First-principles data

r²SCAN+rVV10 gives TiTaRu2 in P4/mmm a density of states within about 0.2 eV of the Fermi level of 0.860 states/eV per atom and a mean Fermi velocity of 3.011 10⁵ m/s.
PBE+D3(BJ) gives a sheet of CaHBr in P4/nmm (2 layers) a cleavage energy of 0.33 J/m2.
r²SCAN+D4 predicts that C substituting for N in willemite-II Si3N4 in I-43d (1 in 16) has a net spin moment of the cell of 1 μB and a largest spin moment on one atom of 0.386 μB.
r²SCAN+D3(BJ) gives an atomically thin sheet of ordered Hf0.5Zr0.5Se2 in C2/m (1 layer) an electron affinity of 5.08 eV.
GGA-PBEsol predicts that CO2 in P3_221 has a lattice constant a of 4.028 Å, a lattice constant c of 4.593 Å, a density of 3.397 g/cm³, a mean distance to the nearest neighbour of 1.394 Å and a shortest distance between two atoms of 1.394 Å. Experimentally, CO2 (cubic, Pa-3) has a density of 1.56 g/cm³ (194 K).
Tersoff (force field) predicts that β-BeO has a volume of 7.9 Å³/atom. Experimentally, it has a volume of 6.97 Å³/atom (diffraction).
PET-OMAD-S (machine-learned potential) predicts that a neutral Si vacancy defect in TiSi in Cmmm (32-atom cell, Ti-rich) has a defect formation energy of 0.72 eV.
PBE0 predicts that Zr2NiPdSn2 in P-4m2 (remark: doubtful: it includes the strain energy of another functional's geometry) has an energy of mixing from ZrNiSn and ZrPdSn in the F-43m structure of 10.96 meV/atom.
optB88-vdW gives HfTaSe3Te in Pm (remark: doubtful: it includes the strain energy of another functional's geometry) an energy of formation of -0.99 eV/atom.
GGA-PBEsol gives the (110) surface of CaLaCd2 in Fm-3m (5.4 Å film) a work function of 3.28 eV.
r²SCAN gives an As dopant on a Ge site in WGeSi in C2/m (1 in 12) a density of states within about 0.4 eV of the Fermi level of 0.171 states/eV per atom.
PBE+D3 predicts that the (11-20) surface of ordered Ga0.5Al0.5N in P3m1 (4.7 Å film) has an ionization energy of 5.44 eV.